compound & space group & measured & functional & remark & formation energy [eV/atom] \\
\hline
orthorhombic Sb$_2$Se$_3$ & #62 & formation enthalpy = -128 kJ/mol (at 298.15 K, by direct synthesis calorimetry) & PBE+D3 & doubtful: it includes the strain energy of another functional's geometry & -0.25 \\